Simulation summary

- Al$_3$Ga$_2$N$_5$ in No. 139: HSE03 calculated E$_g$ (direct) 4.106 eV; vs measured: Al0.6Ga0.4N (alloy, wurtzite, P63mc): band gap 4.72 eV (film, 295 K, optical transmission)
- KPF$_6$ in No. 148, (11-20) surface plane, 11.0 Å thick: vdW-DF-cx calculated E$_g$ (direct) 7.694 eV
- Cd$_4$MgS$_3$Te$_2$ in No. 119, (100) surface plane, 8.6 Å thick: HSE06 calculated E$_g$ (direct) 2.100 eV
- Al$_3$Ga$_2$As$_5$ in No. 8, (010) surface plane, 8.0 Å thick: HSE06 calculated E$_g$ (direct) 2.063 eV
- Ag$_2$MgSiS$_4$ in No. 121, (100) surface plane, 8.2 Å thick: HSE06 calculated E$_g$ (direct) 1.633 eV
- Pb3Sn2S3Se2 in I4mm: HISS calculated E$_g$ (direct) 0.524 eV
- BeCdHgS3 in P3m1, (11-20) surface, 5.8 Å film: LDA calculated E$_g$ (direct) 1.691 eV
- ThNCl in No. 129, (100) surface plane, 12.1 Å thick: HSE06 calculated E$_g$ (direct) 4.228 eV